DFT results

CsFe2OCl5 (space group P4/mmm)
functional: r2SCAN+U+rVV10
formation energy: -1.36 eV/atom

CsHg2AlF6 (space group Imma)
functional: r2SCAN
formation energy: -2.70 eV/atom

YIr2P2 (space group C2)
functional: r2SCAN
formation energy: -1.06 eV/atom

SrPd5H6 (space group P3m1)
functional: r2SCAN
formation energy: -0.27 eV/atom

FeHfTaO6 (space group P42nm)
functional: PBE
formation energy: -2.55 eV/atom

zirconium monosilicide (space group Pnma)
functional: PBE
formation energy: -0.94 eV/atom
experiment: ZrSi (phase not stated): formation enthalpy -160 kJ/mol

YThTeBr5 (space group Pm)
functional: r2SCAN+rVV10
formation energy: -1.89 eV/atom

CsNi(CN)3 (space group C2)
functional: r2SCAN
formation energy: -0.05 eV/atom

LiSbS2 (space group C2/c)
functional: r2SCAN
formation energy: -0.77 eV/atom

LiZrNi2H5 (space group P4/mmm)
functional: PBEsol
formation energy: -0.38 eV/atom

2H-LiNbS2
functional: r2SCAN+rVV10
formation energy: -1.52 eV/atom

PtRuF6 (space group R-3)
functional: r2SCAN+rVV10
formation energy: -1.59 eV/atom

Ca3GdSi8 (space group P-4m2)
functional: r2SCAN
formation energy: -0.46 eV/atom

Si(TeO3)2 (space group P21/c)
functional: PBE
formation energy: -1.47 eV/atom

BaNiGe (space group Pnma)
functional: PBE
formation energy: -0.51 eV/atom

barium ruthenate (space group Cmcm)
functional: r2SCAN+rVV10
formation energy: -1.99 eV/atom

La2MnH7 (space group R-3m)
functional: PBE
formation energy: -0.45 eV/atom

Ba3CuGe5 (space group P-62m)
functional: r2SCAN+rVV10
formation energy: -0.60 eV/atom

Co2CrVO8 (space group Cm)
functional: r2SCAN+U
formation energy: -1.68 eV/atom

A15 Mo3Ga
functional: PBE
formation energy: -0.16 eV/atom
experiment: formation enthalpy -66.4 kJ/mol (powder, high-temperature direct synthesis calorimetry)

MgInI4 (space group P222)
functional: r2SCAN+rVV10
formation energy: -0.83 eV/atom

Rb2LiNiF6 (space group C2/m)
functional: r2SCAN+U
formation energy: -2.68 eV/atom

NaBiO2 (space group Pm)
functional: rev-vdW-DF2
formation energy: -1.42 eV/atom

W2MnFe3 (space group P63/mmc)
functional: r2SCAN
formation energy: 0.14 eV/atom